How well do first-principles methods describe C7H7BrN2O (P21)?

Volume
- calculated, r²SCAN+rVV10: 10.41 Å³/atom
- measured: 10.89 Å³/atom (150 K, diffraction)